First-principles data

formula	space group	system	functional	remark	result	lab value
WMo2VTe8	Pm, #6	-	r²SCAN+rVV10	-	mean atomic volume 25.3 Å³ per atom	-
BaAg2ZrTe4	Cmm2	+3% uniaxial strain along [100], other dimensions held	SevenNet-l3i5 (machine-learned potential)	-	strain-induced change in total energy 3.060 meV atom⁻¹; stress along the uniaxial loading direction (positive for tension) 0.955 GPa	-
InGa2Al2P5	Imm2, #44	-	DFT-PBE	-	E_f -0.45 eV per atom	-
CoNiAl2	Fm-3m, #225	-	MACE-MPA-0 (machine-learned potential)	-	E_f -0.61 eV per atom	-
InGa2AlP4	Pm, #6	+1% uniaxial strain along [001]	DFT (LDA)	-	mh* (harmonic average over directions) 0.235 m_e	-
In3AlN4	Pm, #6	-	DFT (LDA)	-	computed direct band gap 0.414 eV	-
Bi2SSeTe	R3m, #160	-0.5% biaxial strain in the (0001) plane	SevenNet-l3i5+D3(BJ) (machine-learned potential)	-	mean atomic volume 28.7 Å³ per atom	-
CsGeI2Br	Pmmm, #47	+1.6% biaxial strain in the (001) plane, other dimensions held	LDA (VWN)	-	computed direct band gap 1.722 eV	-
1T-TiSe2	P-3m1	-	LDA (VWN)	-	N(E) within ~0.2 eV of EF 0.329 states/eV per atom; mean Fermi velocity ⟨vF⟩ 4.254 10⁵ m/s	-
LaGdH6	R-3m, #166	-	PET-OMat-S (machine-learned potential)	-	elastic stiffness constant C44 30.06 GPa	-
HfSiC2	P63mc, #186	+1% biaxial strain in the (10-10) plane	DFT-PBEsol	doubtful	average electronic part of the relative permittivity 13.01; orientationally averaged refractive index in the long-wavelength limit 3.607	-
Y2GaAlN4	P3m1, #156	-	DFT-r2SCAN	-	E_f -1.20 eV per atom	-
HgMgSe2	P3m1, #156	-	PBE0	-	computed direct band gap 1.846 eV	-
V2Sn2S7Se	P3m1, #156	-	PET-OMat-S+D3(BJ) (machine-learned potential)	-	Hill-averaged shear modulus GH 22.64 GPa; isotropic Young's modulus in the Voigt–Reuss–Hill (VRH) scheme 56.71 GPa; elastic stiffness constant C11 114.2 GPa; elastic stiffness constant C12 28.58 GPa; elastic stiffness constant C13 14.76 GPa; elastic stiffness constant C33 42.31 GPa	-
CsCl-type cobalt monosilicide	Pm-3m, #221	-	DFT-PBE	-	magnetization M 0.32 Bohr magnetons per atom	-
W3S5Se	-	nanosheet, +2.25% uniaxial strain along a shortest lattice vector, other dimensions held	HSE06@PBE	-	computed E_gap 2.07 eV	-
Sc2InAlN4	P2/m	-	MACE-MPA-0 (machine-learned potential)	-	mean atomic volume 11.0 Å³ per atom	-
Nb2MoRu9	P4/mmm, #123	-3% biaxial strain in the (110) plane	DFT-PBE	-	computed E_gap 0.00 eV	-
Zn2SeTe	Pmmm, #47	-	vdW-DF-cx	-	computed E_gap 0.00 eV	ZnSe0.5Te0.5 (alloy, F-43m): band gap = 2.12 eV
K2PtF4	I4/mmm, #139	-	WC	doubtful	N(E) within ~0.2 eV of EF 0.160 states/eV per atom	-
Sn2Ge3Si3	Pm, #6	-	DFT-PBE	-	lowest optical phonon frequency at Γ (imaginary shown as negative) 44.34 1/cm	-
magnesium silicon nitride	P3m1, #156	-	DFT-PBE	-	static k value 9.6	MgSiN2 (Pna21): static permittivity = 10 (powder)
InGa5As6	P3m1, #156	-3% uniaxial strain along [0001], other dimensions held	PBEsol0	-	computed direct band gap 1.533 eV	-
VTi3Si2Ge2	Pmmm, #47	-	PET-MAD-S 1.6 (machine-learned potential)	without LO-TO splitting	top zone-centre optical mode 393 1/cm	-